{"formula": "Sn2GeSiO8", "sg": "Cmm2", "case": "-1.5% uniaxial strain along [001]", "xc": "rSCAN", "calculated band gap [eV]": 2.29}
{"formula": "GeSiN2O", "sg": "Cm, no. 8", "xc": "HSE06", "calculated band gap [eV]": 4.88}
{"formula": "1T-HfS2", "sg": "P-3m1, no. 164", "case": "-0.5% biaxial strain in the (0001) plane", "xc": "LDA", "volume [Å³ per atom]": 20.6}
{"formula": "Ba3Ti2SnO9", "sg": "Amm2", "case": "+0.8% uniaxial strain along [001]", "xc": "rigid-ion Morse (force field)", "remark": "doubtful", "strain energy per atom [meV/atom]": 0.607, "uniaxial stress (tension positive) [GPa]": 1.864}
{"formula": "PbCdSiTe4", "sg": "R3m, no. 160", "xc": "PBEsol", "volume [Å³ per atom]": 28.0}
{"formula": "MgO", "sg": "F-43m", "case": "on the lattice of ZnO", "xc": "PBEsol", "G_VRH [GPa]": 45.68, "Young's modulus (Voigt–Reuss–Hill average) [GPa]": 122.3, "elastic constant C11 [GPa]": 151.6, "elastic constant C12 [GPa]": 113.8, "elastic constant C44 [GPa]": 81.27, "measured": "unstrained MgO (NaCl type, Fm-3m): Young's modulus = 310 GPa (polycrystal); unstrained MgO (periclase (rocksalt), Fm-3m): shear modulus = 130.2 GPa (298 K, adiabatic)"}
{"formula": "Sn3Si", "sg": "P3m1, no. 156", "xc": "PBE+D3(BJ)", "calculated band gap [eV]": 0.00}
{"formula": "PtPdGe2", "sg": "Pmn2_1, no. 31", "xc": "LAK", "mean density of states in a window of roughly ±0.2 eV centred on E_F [states/eV per atom]": 0.249}
{"formula": "K2MgSnF6", "sg": "Fm-3m", "case": "at 5 GPa", "xc": "PBE", "crystallographic density D_x [g/cm³]": 3.585, "mean nearest-neighbour distance [Å]": 2.206, "⟨d_NN⟩ (Sn site, 4-fold coordination) [Å]": 2.307}
{"formula": "Li2GeMoO6", "sg": "R-3, no. 148", "case": "+4.5% shear strain between [11-20] and [1-100]", "xc": "PBEsol", "ε(0)": 52.0}
{"formula": "c-BN", "xc": "LDA", "energy difference ΔE with respect to the wurtzite phase [meV/atom]": -17.97}
{"formula": "Ta2TiCN2", "sg": "Amm2", "xc": "r²SCAN+rVV10", "remark": "doubtful: it includes the strain energy of another functional's geometry", "ΔE_f [eV/atom]": -1.09}
{"formula": "WTiO4", "sg": "Pmn21", "case": "at 6 GPa", "xc": "vdW-DF-cx", "volume [Å³ per atom]": 10.6}
{"formula": "CdCr2O4", "sg": "Fd-3m, no. 227", "case": "on the lattice of CoCr2O4", "xc": "PBEsol", "magnetization M [Bohr magnetons per atom]": 0.86}
{"formula": "Li2SbVO6", "sg": "R-3, no. 148", "xc": "PET-MAD-S 1.6 (machine-learned potential)", "remark": "without LO-TO splitting", "ω_max(Γ) [cm⁻¹]": 833}
{"formula": "In", "sg": "Pm-3m, no. 221", "xc": "LAK", "calculated band gap [eV]": 0.00, "measured": "In (I4/mmm): band gap = 0 eV (a metal, no gap)"}
{"formula": "NaMnVO4", "sg": "Pnma, no. 62", "xc": "PBE+U", "ΔE_f [eV/atom]": -2.31}
{"formula": "1T-IrTe2", "case": "+3% biaxial strain in the (0001) plane", "xc": "LDA", "mean density of states in a window of roughly ±0.2 eV centred on E_F [states/eV per atom]": 0.628, "mean magnitude of the group velocity on the Fermi surface [10⁵ m/s]": 5.468}
{"formula": "Cr3Fe3GaBi", "sg": "Pm", "xc": "PET-OMat-S (machine-learned potential)", "bulk modulus K [GPa]": 83}
{"formula": "CsBaBr3", "sg": "Pnma, no. 62", "xc": "MACE-MPA-0 (machine-learned potential)", "volume [Å³ per atom]": 43.8}
{"formula": "Sb2Ga2PAs3", "sg": "R3m", "xc": "LDA", "ΔE_f [eV/atom]": 0.06}
{"formula": "Hg6SeTe5", "sg": "Cmmm, no. 65", "case": "on the lattice of Cd6SeTe5", "xc": "r2SCAN", "mean density of states in a window of roughly ±0.4 eV centred on E_F [states/eV per atom]": 0.487}
{"formula": "β-tridymite SiO2", "sg": "P6_3/mmc, no. 194", "case": "+1.6% uniaxial strain along [0001], other dimensions held", "xc": "PBEsol", "lowest zone-center optical phonon frequency (negative if imaginary) [cm⁻¹]": -57.58}
{"formula": "Au", "sg": "I4/mmm, no. 139", "xc": "r2SCAN", "mean density of states in a window of roughly ±0.2 eV centred on E_F [states/eV per atom]": 0.259, "mean magnitude of the group velocity on the Fermi surface [10⁵ m/s]": 14.87}
{"formula": "TiTaC2", "sg": "P-6m2, no. 187", "xc": "PBEsol", "crystallographic density D_x [g/cm³]": 8.479, "mean nearest-neighbour distance [Å]": 2.099, "unit-cell parameter a [Å]": 3.635, "unit-cell parameter c [Å]": 4.327, "⟨d_NN⟩ (Ta site, 4-fold coordination) [Å]": 2.115}
{"formula": "NbWMo3", "sg": "Fmm2, no. 42", "case": "-1% biaxial strain in the (001) plane", "xc": "PBEsol", "mean density of states in a window of roughly ±0.2 eV centred on E_F [states/eV per atom]": 0.500, "average of the two in-plane principal stresses (tension taken as positive) [GPa]": -4.599}
{"formula": "Ag3Cu3Sn2", "sg": "Pmm2", "case": "at 10 GPa", "xc": "r2SCAN", "mean density of states in a window of roughly ±0.2 eV centred on E_F [states/eV per atom]": 0.245}
{"formula": "Pt2Ge3", "sg": "Pnma, no. 62", "case": "+2.4% uniaxial strain along [001]", "xc": "r2SCAN", "unit-cell parameter a [Å]": 16.30, "unit cell dimension b [Å]": 3.421, "unit-cell parameter c [Å]": 6.354, "crystallographic density D_x [g/cm³]": 11.40, "mean nearest-neighbour distance [Å]": 2.513, "shortest Ge–neighbor distance in the first coordination shell [Å]": 2.499}
{"formula": "KAlMo2O8", "sg": "P-3m1, no. 164", "case": "-2.4% biaxial strain in the (0001) plane", "xc": "PBE", "unit-cell parameter a [Å]": 5.474, "unit-cell parameter c [Å]": 7.504, "crystallographic density D_x [g/cm³]": 3.292, "mean nearest-neighbour distance [Å]": 1.874, "shortest K–neighbor distance in the first coordination shell [Å]": 2.992, "largest K–ligand distance in the first coordination shell [Å]": 3.752, "measured": "unstrained KAlMo2O8 (P-3m1): a = 5.545, c = 7.07 Å (X-ray diffraction), density = 3.4 g/cm³ (X-ray density)"}
{"formula": "CrCl3", "case": "two-dimensional crystal, -1.5% biaxial strain in its plane", "xc": "PBEsol", "largest atomic spin magnetic moment [μ_B]": 2.826, "strain energy per atom [meV/atom]": 3.144, "average in-plane stress (tensile positive) [N/m]": -0.791}
{"formula": "Cr3MnSi4", "sg": "R3, no. 146", "case": "-0.8% biaxial strain in the (0001) plane", "xc": "MACE-MPA-0 (machine-learned potential)", "strain energy per atom [meV/atom]": 1.775, "average of the two in-plane principal stresses (tension taken as positive) [GPa]": -2.896}
{"formula": "HfWO5", "sg": "Amm2, no. 38", "xc": "PBE", "volume [Å³ per atom]": 14.4}